Calculated properties

C₂Sc₃Y₃ [#12], C2/m site ordering, fraction of unlike pairs = 50% | DFT (PBEsol) | ΔE_f: -0.24 eV atom⁻¹
Ni₅Rh₄Ru [#156] | PET-OMat-S (machine-learned potential) | atomic volume: 12.7 Å³/atom
Ag₃Cd [#62] | PET-OMAD-S (machine-learned potential) | atomic volume: 17.4 Å³/atom
BaPbMo2O8 [I-4] | MACE-MPA-0 (machine-learned potential) | C11: -4.72 GPa | C12: 145.2 GPa | C13: 46.50 GPa | C33: 94.98 GPa | C44: 21.43 GPa
SrAu4Sn [F-43m] | PET-OMat-S (machine-learned potential) | atomic volume: 22.2 Å³/atom
zinc-blende ZnSe [F-43m] | hybrid DFT (HSE06) | length of lattice vector a: 5.699 Å | theoretical density: 5.181 g/cm³ | average nearest-neighbour interatomic distance: 2.468 Å | shortest Zn–neighbor distance in the first coordination shell: 2.468 Å | longest Zn bond length in the first coordination shell: 2.468 Å; vs experiment: a = 5.67 Å (298 K), density = 5.27 g/cm³ (Irtran 4)
BiIn₂NiPd [#156], +0.75% (101̄0) biaxial strain | PET-OMat-S (machine-learned potential) | E_strain: 0.595 meV per atom | mean in-plane stress σ_∥ (positive = tensile): 0.599 GPa
V2MoGe2 [P4/mbm], +1% biaxial strain in the (110) plane | DFT (r2SCAN) | calculated band gap E_g: 0.00 eV
CrMoN₄Ta₂ [#187] | DFT (r2SCAN) | density of states within about 0.2 eV of the Fermi energy: 0.437 states/eV per atom
Te2Se [P63mc], +3% uniaxial strain along [0001], other dimensions held | rev-vdW-DF2 | calculated minimum direct energy gap: 0.472 eV
Ba₄LiNb₃O₁₂ [#229] | WC (remark: doubtful: it includes the strain energy of another functional's geometry) | ΔE_f: -3.07 eV atom⁻¹
W2MoSiC4 [P3m1], -3% biaxial strain in the (0001) plane | hybrid DFT (HSE06) | calculated band gap E_g: 0.00 eV
Au₄Cr₃Pt [#10], ε_[100] = -1.2%, uniaxial | hybrid DFT (HSE06) | magnetic moment per atom: 0.00 Bohr magnetons per atom
β-CCuNS [#186], ε_[112̄0] = -1.5%, uniaxial | DFT (r2SCAN) | atomic volume: 16.8 Å³/atom; vs experiment: unstrained CCuNS (Pbca): volume = 16.53 Å³/atom (diffraction)
Rb2CaSn2Se4 [C2/m] | hybrid DFT (HSE06) | calculated minimum direct energy gap: 1.262 eV
Cl₂Fe₂O₄Pb₃ [#139] | DFT (PBEsol) | atomic volume: 16.2 Å³/atom
Rh2Pt4In7Sn [Pm], +1.6% uniaxial strain along [100] | DFT (r2SCAN) | longest Rh bond length in the first coordination shell: 2.773 Å | mean transverse strain ε_trans: -0.691 %
F₆HgPt [#148], using the NiHgF₆ cell parameters | DFT (r2SCAN) | C33: 83.69 GPa | C44: 25.63 GPa | Voigt-Reuss-Hill Poisson ratio ν_VRH: 0.415 | longitudinal sound velocity v_l (polycrystalline): 3.524 km s⁻¹ | polycrystalline transverse sound velocity: 1.344 km s⁻¹ | elastic Debye temperature θ_D: 195.3 K
CrRh₃ [#221], -1% (001) biaxial strain | DFT (LDA) | orbital moment of the most magnetic element: -0.009 Bohr magnetons | E_strain: 4.198 meV per atom | mean in-plane stress σ_∥ (positive = tensile): -5.393 GPa
MoSTe [#166], using the TiSTe cell parameters | rev-vdW-DF2 | calculated band gap E_g: 0.00 eV
F₃In₂ [#12], -0.75% (001) biaxial strain | DFT (PBEsol) | atomic volume: 17.9 Å³/atom
Al₁₂CoNi [#2], ε_[001] = +2.4%, uniaxial | DFT (PBEsol) | calculated band gap E_g: 0.00 eV
Ge₂In₃O₁₄Sr₃Ta [#150] | DFT (PBEsol) | ΔE_f: -2.28 eV atom⁻¹
FeLiNbSn [#216], +0.5% (001) biaxial strain | r2SCANh | calculated band gap E_g: 1.31 eV
CoRu₅W₂ [#38] | hybrid DFT (HSE06) | atomic volume: 13.4 Å³/atom
NaCl-type PuSb | DFT (PBEsol) (remark: doubtful) | density of states within about 0.2 eV of the Fermi energy: 4.208 states/eV per atom
BrCu₃I₂ [#44] | DFT (LDA) (remark: doubtful: it includes the strain energy of another functional's geometry) | ΔE_f: -0.39 eV atom⁻¹
CuO₂Zn [#156] | SevenNet-l3i5 (machine-learned potential) | atomic volume: 12.1 Å³/atom
Al₂As₂GaInSb₂ [#8] | DFT (r2SCAN) | E_onset (α = 10 μm⁻¹): 2.196 eV | reflectance R at λ = 589 nm: 36.27 % | index of refraction at 589 nm: 3.991 | index of refraction at 193 nm: 1.078 | imaginary refractive index (193 nm): 2.459
TiOF2 [P4/mmm] | DFT (r2SCAN) | shear modulus (VRH average): 75.31 GPa | E_Hill: 192.6 GPa | C11: 318.5 GPa | C12: 22.28 GPa | C13: 31.41 GPa
PtS₄Sn [#164] | r2SCAN+rVV10 (remark: doubtful: it includes the strain energy of another functional's geometry) | ΔE_f: -0.55 eV atom⁻¹
NbNi2Al3 [P4/mmm] | PET-OMat-S (machine-learned potential) | bulk modulus K: 155 GPa